Simulation summary

| Compound | Symmetry | measured | Functional | Remark | Volume [Å^3/atom] |
|---|---|---|---|---|---|
| rhombohedral BaTiO<sub>3</sub> | R3m | volume = 12.84 Å³/atom (diffraction) | rigid-ion Morse (force field) | doubtful | 12.8 |